First-principles data

- Sn3GeO8 (P2): HSE06 hybrid DFT calculated widest band gap in the vicinity of the Fermi level 3.027 eV, calculated HOMO-LUMO energy gap ΔEHL 3.027 eV
- Al3YO6 (C2/m), neutral O vacancy (VO) (next to 4 Al), supercell size: 30 atoms: DFT (PBE) calculated widest band gap in the vicinity of the Fermi level 3.054 eV, calculated HOMO-LUMO energy gap ΔEHL 3.054 eV
- beta-silicon nitride, neutral N vacancy (VN) (site 1 of 2), supercell size: 28 atoms: HSE06 hybrid DFT calculated widest band gap in the vicinity of the Fermi level 2.001 eV, calculated HOMO-LUMO energy gap ΔEHL 0.000 eV [expt.: undoped Si3N4 (amorphous): band gap = 5.0 eV (approximate value)]
- HfSSe (P3m1), neutral S self-interstitial (S_{i}), supercell size: 27 atoms: LAK calculated widest band gap in the vicinity of the Fermi level 1.068 eV, calculated HOMO-LUMO energy gap ΔEHL 1.068 eV
- CsCaCl3 (Cmmm), Cd substituting for Ca, under -1.5% of biaxial strain in the (110) plane (on the ordered crystal's own axes), 1 in 6: HSE06+D3(BJ)-ATM calculated widest band gap in the vicinity of the Fermi level 5.786 eV, calculated HOMO-LUMO energy gap ΔEHL 5.786 eV
- Hf2SnSiO8 (Cmm2): r2SCAN meta-GGA calculated widest band gap in the vicinity of the Fermi level 3.660 eV, calculated HOMO-LUMO energy gap ΔEHL 3.660 eV
- ordered Ge0.3125Si0.6875 (Pm): DFT (PBE) calculated widest band gap in the vicinity of the Fermi level 0.263 eV, calculated HOMO-LUMO energy gap ΔEHL 0.263 eV
- Hf2Rb2O5 (P4/mmm), neutral O vacancy (VO) (4-fold site), supercell size: 36 atoms: DFT (PBE) calculated widest band gap in the vicinity of the Fermi level 1.518 eV, calculated HOMO-LUMO energy gap ΔEHL 0.035 eV
- clinoenstatite-type magnesium metagermanate, Li atom occupying a Mg lattice site (LiMg) (site 1 of 2), 12.5% Li doping: DFT (PBE) calculated widest band gap in the vicinity of the Fermi level 2.523 eV, calculated HOMO-LUMO energy gap ΔEHL 0.023 eV [expt.: undoped MgGeO3 (Pbca): optical gap = 5.68 eV (polycrystal, 295 K, diffuse reflectance)]
- ordered W0.5Mo0.5O3 (P4mm), Nb atom occupying a W lattice site (NbW), substitution level 1/4: DFT (PBE) calculated widest band gap in the vicinity of the Fermi level 0.451 eV, calculated HOMO-LUMO energy gap ΔEHL 0.000 eV
- Zn2MgO3 (P3m1), neutral Mg vacancy (VMg) (site 2 of 2), supercell size: 36 atoms: revPBE (remark: doubtful: the moment doesn't fit the electron count, so bands are partly filled on this k-mesh) calculated widest band gap in the vicinity of the Fermi level 1.764 eV, calculated HOMO-LUMO energy gap ΔEHL 0.000 eV [expt.: Zn2MgO3 (alloy, P63mc): band gap = 3.99 eV (film, optical transmission)]
- Zr3SiO8 (Cmmm): DFT (PBEsol) calculated widest band gap in the vicinity of the Fermi level 2.464 eV, calculated HOMO-LUMO energy gap ΔEHL 2.464 eV
- AlGaInN3 (P3m1), Cd atom occupying an In lattice site (CdIn) (site 1 of 2), substitution level 1/6: DFT-LDA calculated widest band gap in the vicinity of the Fermi level 0.729 eV, calculated HOMO-LUMO energy gap ΔEHL 0.000 eV
- Li2H2SeO5 (P21): DFT (PBEsol) calculated widest band gap in the vicinity of the Fermi level 4.263 eV, calculated HOMO-LUMO energy gap ΔEHL 4.263 eV
- vacancy-ordered double perovskite cesium hexachlorostannate, In atom occupying a Sn lattice site (InSn), substitution level 1/4: HSE06 hybrid DFT calculated widest band gap in the vicinity of the Fermi level 3.662 eV, calculated HOMO-LUMO energy gap ΔEHL 0.276 eV, net spin magnetization integrated over the cell 1 Bohr magnetons, max. atomic spin moment ms 0.113 Bohr magnetons [expt.: undoped Cs2SnCl6 (vacancy-ordered double perovskite, Fm-3m): band gap = 3.9 eV]
- ordered In0.5Ga1.5O3 (Cm), P atom occupying an O lattice site (PO) (site 6 of 6), substitution level 1/18: HSE06@PBE calculated widest band gap in the vicinity of the Fermi level 1.849 eV, calculated HOMO-LUMO energy gap ΔEHL 1.849 eV, net spin magnetization integrated over the cell 1 Bohr magnetons, max. atomic spin moment ms 0.289 Bohr magnetons [expt.: In0.5Ga1.5O3 (alloy): band gap = 4.55 eV (PLD film)]
- TaNbV2O10 (Pm): HSEsol calculated widest band gap in the vicinity of the Fermi level 3.126 eV, calculated HOMO-LUMO energy gap ΔEHL 3.126 eV
- arsenic, substitutional Sb dopant (SbAs) in a sheet, substitution level 1/32: r2SCAN meta-GGA (remark: doubtful: the cells may differ in a second way, such as a distortion that only some of them made, so their differences needn't come from the stated change) calculated widest band gap in the vicinity of the Fermi level 0.381 eV, calculated HOMO-LUMO energy gap ΔEHL 0.381 eV
- lithium chloride (R-3m), biaxially strained by +1% in the (111) plane: HSE06@PBE calculated widest band gap in the vicinity of the Fermi level 7.718 eV, calculated HOMO-LUMO energy gap ΔEHL 7.718 eV [expt.: unstrained LiCl (Fm-3m): band gap = 9.5 eV (approximate, exciton absorption not clearly separated, optical absorption)]
- ZnMg6O7 (C2/m): mBJ calculated widest band gap in the vicinity of the Fermi level 5.681 eV, calculated HOMO-LUMO energy gap ΔEHL 5.681 eV
- ordered CsI0.5Br0.5 (I4/mmm), biaxially strained by -0.8% in the (001) plane: HSE06@PBE calculated widest band gap in the vicinity of the Fermi level 5.324 eV, calculated HOMO-LUMO energy gap ΔEHL 5.324 eV
- rocksalt cesium chloride (Fm-3m), K atom occupying a Cs lattice site (KCs), substitution level 1/16: HSE06@PBE calculated widest band gap in the vicinity of the Fermi level 6.142 eV, calculated HOMO-LUMO energy gap ΔEHL 6.142 eV [expt.: undoped CsCl (CsCl type, Pm-3m): band gap = 8.3 eV (mostly low-temperature values)]
- SnO2 (P3221), neutral O vacancy, 27-atom cell: HSE06+D3(BJ) calculated widest band gap in the vicinity of the Fermi level 3.328 eV, calculated HOMO-LUMO energy gap ΔEHL 3.328 eV [expt.: undoped SnO2 (P42/mnm): band gap = 3.6 eV (300 K, optical)]
- magnesium antimonide (P-3m1), biaxially strained by -1.5% in the (0001) plane: PBEsol+D3 calculated widest band gap in the vicinity of the Fermi level 0.368 eV, calculated HOMO-LUMO energy gap ΔEHL 0.368 eV [expt.: unstrained Mg3Sb2 (α, P-3m1): band gap = 0.82 eV (298 K)]